{"formula": "Co4Ge7Hf4", "sg": "No. 139", "case": "(001) plane strained biaxially by +0.5%", "xc": "r²SCAN", "remark": "doubtful: the average over energy may be far from the value at the Fermi level itself, and can even change the other way", "density of states within about 0.4 eV of the Fermi level [states/eV per atom]": 0.515}
{"formula": "Cd2SeTe", "sg": "No. 160", "xc": "PBEsol", "remark": "without LO-TO splitting", "top optical phonon [cm-1]": 176}
{"formula": "As2AuK5", "sg": "No. 194", "case": "(10-10) plane strained biaxially by +1.6%", "xc": "PBE+D4", "theoretical band gap [eV]": 0.32}
{"formula": "CuLaS2", "sg": "No. 14", "case": "pressure: 8 GPa", "observed": "CuLaS2 (monoclinic, P21/c) at ambient pressure: density = 5.3 g/cm³ (single crystal, X-ray density); CuLaS2 (P21/c): a = 6.619, b = 7.31, c = 6.926 Å (diffraction, on the paper's own axes)", "xc": "PBEsol", "lattice constant a [Å]": 6.168, "lattice constant b [Å]": 7.120, "lattice constant c [Å]": 6.662, "density [g/cm³]": 6.106, "mean distance to the nearest neighbour [Å]": 2.392, "shortest distance from S to its first shell of neighbours [Å]": 2.242}
{"formula": "In3AlP4", "sg": "P-43m", "case": "-1.2% biaxial strain in the (001) plane", "xc": "r²SCAN", "volume [Å³/atom]": 24.0}
{"formula": "BaCl2O2Zr", "sg": "No. 99", "case": "pressure: 4 GPa", "xc": "PBE", "remark": "doubtful", "hole mass (harmonic mean over directions) [m_e]": 1.525}
{"formula": "CoPd2Si6", "sg": "No. 164", "xc": "PBE", "density of states within about 0.2 eV of the Fermi level [states/eV per atom]": 0.194}
{"formula": "Cr3Mn3Ag4O12", "sg": "F222", "xc": "PBE+U", "lattice constant a [Å]": 6.068, "lattice constant b [Å]": 9.703, "lattice constant c [Å]": 18.05}
{"formula": "BaCdSn2O6", "sg": "R3", "xc": "MACE-MPA-0 (machine-learned potential)", "volume [Å³/atom]": 15.0}
{"formula": "CdO3Sn", "sg": "No. 155", "case": "[1-100] axis strained uniaxially by +2.25%", "observed": "unstrained CdO3Sn (Pnma): band gap = 3.0 eV (powder)", "xc": "GW (G₀W₀@PBEsol)", "theoretical smallest direct gap [eV]": 1.458}
{"formula": "lonsdaleite (C)", "sg": "P63/mmc", "observed": "volume = 5.56 Å³/atom (diffraction)", "xc": "PBEsol", "volume [Å³/atom]": 5.6}
{"formula": "CdHgZn3Te5", "sg": "Cm", "case": "+1% uniaxial strain along [001]", "xc": "PBE+D4", "mean electron mass [m_e]": 0.05}
{"formula": "beta-Li2SO4", "sg": "P21/c", "xc": "r²SCAN+D3(BJ)", "theoretical smallest direct gap [eV]": 7.067}
{"formula": "CdMg4S5", "sg": "No. 160", "xc": "r²SCAN", "hole mass (harmonic mean over directions) [m_e]": 0.665}
{"formula": "BrHgPSr", "sg": "No. 25", "case": "[010] axis strained uniaxially by -2%", "xc": "PBE+D3(BJ)", "remark": "without LO-TO splitting", "top optical phonon [cm-1]": 325}
{"formula": "Al2Ru", "sg": "No. 139", "xc": "PBE", "shear modulus (Hill average) [GPa]": 120.4, "Young's modulus (Hill average) [GPa]": 290.8, "elastic constant C11 [GPa]": 287.5, "elastic constant C12 [GPa]": 106.4, "elastic constant C13 [GPa]": 108.4, "elastic constant C33 [GPa]": 269.8}
{"formula": "CoFeMn2", "sg": "No. 99", "case": "(110) plane strained biaxially by +1.5%", "xc": "MEAM (force field)", "volume [Å³/atom]": 12.0}
{"formula": "CaCl2", "sg": "P42/mnm", "case": "at 3 GPa", "observed": "CaCl2 (Pnnm) at ambient pressure: band gap = 10.5 eV (single crystal, XPS and quantum yield)", "xc": "PBEsol", "theoretical band gap [eV]": 5.23}
{"formula": "TaMoO4", "sg": "I41md", "xc": "PET-OMat-S (machine-learned potential)", "remark": "doubtful: it relaxed to a cell whose proportions differ from the given one's by over 8%", "volume [Å³/atom]": 12.4}
{"formula": "Ag3AuS2", "sg": "Ibam", "observed": "Ag3AuS2 (uytenbogaardtite, R-3c): density = 8.3 g/cm³", "xc": "PBEsol", "density [g/cm³]": 7.819, "mean distance to the nearest neighbour [Å]": 2.392, "lattice constant a [Å]": 7.560, "lattice constant b [Å]": 8.692, "lattice constant c [Å]": 7.559, "mean distance from the Au site to its 4 nearest neighbours [Å]": 2.560}
{"formula": "Ba2PSbSe6", "sg": "Fm-3m", "xc": "revPBE+D3(BJ)", "remark": "doubtful: it includes the strain energy of another functional's geometry", "energy of formation [eV/atom]": -0.77}
{"formula": "Cd4HgS5", "sg": "No. 119", "case": "+1.5% shear, axes [100] and [001]", "xc": "PET-OMat-S (machine-learned potential)", "energy relative to the unstrained cell [meV/atom]": 0.482, "shear stress [GPa]": 0.391}
{"formula": "Fe3Mn", "sg": "No. 221", "xc": "r²SCAN", "net moment [μB/atom]": 3.03}
{"formula": "HfWN2", "sg": "P-6m2", "xc": "SevenNet-l3i5 (machine-learned potential)", "remark": "doubtful: it relaxed to a cell whose proportions differ from the given one's by over 8%", "lowest optical phonon at the zone centre (negative if imaginary) [cm⁻¹]": 104.9}
{"formula": "ReRu9", "sg": "No. 187", "case": "(0001) plane strained biaxially by +0.5%", "xc": "LDA", "lattice constant a [Å]": 2.693, "lattice constant c [Å]": 21.07, "density [g/cm³]": 13.76, "mean distance to the nearest neighbour [Å]": 2.614, "shortest distance from Re to its first shell of neighbours [Å]": 2.639, "longest distance from Re to its first shell of neighbours [Å]": 2.693}
{"formula": "α-AlLiO2", "sg": "No. 166", "xc": "LDA", "theoretical smallest direct gap [eV]": 6.760}
{"formula": "CoH2Zr", "sg": "No. 65", "xc": "PET-OMat-S (machine-learned potential)", "lowest optical phonon at the zone centre (negative if imaginary) [cm⁻¹]": -469.9}
{"formula": "rutile GeO2", "observed": "band gap = 4.68 eV (rutile, 10 K, optical absorption)", "xc": "HSE06", "theoretical smallest direct gap [eV]": 3.094}
{"formula": "Hf2S6Zr", "sg": "No. 148", "case": "(0001) plane strained biaxially by +2%", "xc": "vdW-DF-cx", "remark": "without LO-TO splitting", "top optical phonon [cm-1]": 319}
{"formula": "Al3AsPSb", "sg": "No. 156", "xc": "PBEsol", "remark": "doubtful: it includes the strain energy of another functional's geometry", "energy of formation [eV/atom]": -0.32}
{"formula": "O2PbSn", "case": "freestanding sheet", "xc": "PBEsol", "mean in-plane Young's modulus of the sheet [N/m]": 26.14}
{"formula": "wurtzite ZnSe", "sg": "P63mc", "observed": "ZnSe (F-43m): static permittivity = 9.1 (unclamped)", "xc": "PBEsol", "remark": "doubtful", "static permittivity": 10.0}